DFT results

monoclinic CrS by r²SCAN → highest magnetic moment on any atom 3.31 Bohr magnetons, volume magnetization μ0M 0.00 T, lowest energy among non-FM spin configurations, referenced to FM -103.8 meV per magnetic atom; vs experiment: ordered moment 3.4 μB (monoclinic, for Cr, neutron diffraction)
rhombohedral LiCrO₂ (space group No. 160) by r2SCAN+rVV10 → highest magnetic moment on any atom 2.36 Bohr magnetons, volume magnetization μ0M 0.00 T, lowest energy among non-FM spin configurations, referenced to FM -79 meV per magnetic atom; vs experiment: LiCrO2 (R-3m): ordered moment 2.68 μB (for Cr, neutron diffraction)
NaMnTiF6 (space group P42nm) by r²SCAN → highest magnetic moment on any atom 4.21 Bohr magnetons, volume magnetization μ0M 0.00 T, lowest energy among non-FM spin configurations, referenced to FM -5 meV per magnetic atom
trigonal Fe₂CrO₃F₃ (space group No. 147) by r2SCAN+U (remark: the magnetic order is undecided) → highest magnetic moment on any atom 4.02 Bohr magnetons, volume magnetization μ0M 0.34 T, lowest energy among non-FM spin configurations, referenced to FM -136 meV per magnetic atom